Computed values

PBEsol gives orthorhombic NiGe (+3.38% shear, axes [100] and [010]) a density of states within about 0.2 eV of the Fermi level of 0.278 states/eV per atom, an energy relative to the unstrained cell of 5.673 meV/atom and a shear stress of 4.076 GPa.

PET-MAD-S 1.6 (machine-learned potential) gives ordered InTe$_{0.6}$S$_{0.4}$ (#139) a volume of 27.3 Å³/atom.

PBE predicts that LaScO$_3$ (#156) (constrained to the GdScO$_3$ lattice) (remark: doubtful) has a hole mass (harmonic mean over directions) of 1.937 m_e.

PBE predicts that La$_2$CoSnO$_6$ (#225) (2.5 GPa) has a volume of 12.5 Å³/atom.

CHGNet 0.3.0 (machine-learned potential) gives Sc2O2Se (I4/mmm) (at 3 GPa) a volume of 14.4 Å³/atom.

PBE0 predicts that ordered W$_{0.5}$Mo$_{0.5}$SSe (#187) has a calculated band gap of 1.74 eV. In the lab, W0.5Mo0.5SSe (alloy, P63/mmc) shows an optical gap of 1.74 eV (nanostructure, UV-Vis absorbance).

MACE-MPA-0 (machine-learned potential) gives ZrCu$_2$Ag (#225) a lowest optical phonon at the zone centre (negative if imaginary) of 125.3 cm⁻¹.

PBE0@PBE predicts that ordered In$_{0.5}$Ga$_{0.25}$Al$_{0.25}$N (#156) (uniaxial strain ε = -2.4% along [0001]) has a calculated smallest direct gap of 2.269 eV.

PBE gives Rb$_4$NiAu$_6$Si$_2$ (#166) a largest spin moment on one atom of 0.000 μB.

PBE+D3(BJ) predicts that As2SeTe2 (R-3m) (remark: without LO-TO splitting) has a highest zone-center phonon of 219 cm-1.

PBE predicts that In$_2$GaPSb$_2$ (#156) (constrained to the In$_2$GaAsSb$_2$ lattice) has an elastic constant C44 of 21.79 GPa, a Poisson's ratio (Hill average) of 0.240, a longitudinal speed of sound in a polycrystal of 3.716 km/s, a transverse speed of sound in a polycrystal of 2.174 km/s and an elastic Debye temperature of 225.9 K.

r2SCAN+SOC predicts that ordered Hf$_{0.5}$Zr$_{1.5}$NbN$_3$ (#156) (remark: doubtful: it includes the strain energy of another functional's geometry) has a formation energy of -1.65 eV/atom.

HSE06@PBE gives Mg$_4$HfSnSi$_2$N$_8$ (#1) (constrained to the Mg$_4$SnGeSi$_2$N$_8$ lattice) a calculated band gap of 4.22 eV.

LDA gives Pt2LaZn (P4/mmm) a density of states within about 0.2 eV of the Fermi level of 0.419 states/eV per atom and a mean Fermi velocity of 6.172 10⁵ m/s.

rev-vdW-DF2 predicts that ordered Ga$_{0.5}$Al$_{0.5}$As (#160) has a calculated band gap of 0.85 eV.

MACE-MPA-0 (machine-learned potential) gives ordered Si$_{0.5}$Ge$_{0.5}$ (#51) a volume of 21.7 Å³/atom.

SevenNet-0+D3(BJ) (machine-learned potential) predicts that MgBi2TiO6 (R-3) (+3% biaxial strain in the (0001) plane) has a volume of 12.9 Å³/atom.

r2SCAN gives In$_4$B$_4$As$_3$Sb$_5$ (#25) (uniaxial strain ∥ [100]: +1.5%, transverse dimensions constant) a mean distance to the nearest neighbour of 2.407 Å, a shortest distance from Sb to its first shell of neighbours of 2.347 Å and a longest distance from Sb to its first shell of neighbours of 2.376 Å.

SevenNet-0 (machine-learned potential) gives RuVSi$_4$ (#123) a volume of 14.8 Å³/atom.

PET-OMat-S (machine-learned potential) predicts that CdIn2S4 (C2) has a volume of 27.1 Å³/atom. Experiment gives CdIn2S4 (Fd-3m) a volume of 22.48 Å³/atom (diffraction).

PBE0@PBE gives a free-standing 2D crystal of GeSb$_2$Se$_4$ a calculated band gap of 0.93 eV.

SevenNet-0 (machine-learned potential) predicts that ordered Ge$_{0.25}$Si$_{0.75}$O$_2$ (#115) (9 GPa) has a volume of 17.1 Å³/atom.

Stillinger-Weber (force field) gives 8H-ZnS (#186) (biaxial ε$_∥$ = -3%, (0001) plane) an energy relative to the unstrained cell of 17.31 meV/atom and a mean in-plane stress, positive in tension of -5.795 GPa.

B3LYP predicts that SbBN$_2$ (#12) (biaxial ε$_∥$ = +2.4%, (100) plane) has a calculated smallest direct gap of 1.906 eV.